r2SCAN+D4 predicts that filled skutterudite LaRu4P12 has a net magnetization of 0.00 μB/atom.
In experiments on GeP (C2/m), the band gap is 0.9 eV. DFT (PBE) gives monoclinic germanium monophosphide (space group C2/m, monoclinic) a calculated energy gap of 1.09 eV.
DFT (r2SCAN) gives cubic barium yttrium tantalate (structure relaxed with r2SCAN+D4) (remark: of the electrons alone, at long wavelengths) a refractive index of 2.06 and an optical birefringence of 0.000.
When Na2S (Fm-3m) is measured, the C11 is 81.4 GPa (antifluorite) and the C12 is 33.4 GPa (antifluorite). DFT (r2SCAN) predicts that antifluorite disodium sulfide has a shear modulus of a randomly oriented polycrystal of 20.8 GPa, an orientation-averaged Young's modulus of 51.0 GPa, an effective isotropic Poisson ratio of 0.225, an elastic modulus C11 of 58.3 GPa, an elastic modulus C12 of 17.1 GPa and an elastic modulus C13 of 17.1 GPa.
When MgSiO3 (R-3) is measured, the bulk modulus is 212 GPa (ilmenite, adiabatic). DFT (PBE) predicts that akimotoite (MgSiO3) (space group R-3) has an incompressibility of 188 GPa.
Experiment gives KZnF3 (Pm-3m) a = 4.055 Å (cubic perovskite, X-ray diffraction). revPBE+D3 predicts that perovskite potassium zinc trifluoride (space group Pm-3m, cubic) has a unit cell dimension a of 4.128 Å.
r2SCAN+D3 predicts that CuFeSe2 (space group P-42m) (remark: D3 may have made this false) has an E_f of -0.37 eV/atom.
PBE0 predicts that orthorhombic dicalcium cuprate (space group Immm, orthorhombic) has a shear modulus of a randomly oriented polycrystal of 69.2 GPa, an orientation-averaged Young's modulus of 175 GPa, an effective isotropic Poisson ratio of 0.263, an elastic modulus C11 of 192 GPa, an elastic modulus C12 of 34.7 GPa and an elastic modulus C13 of 45.0 GPa.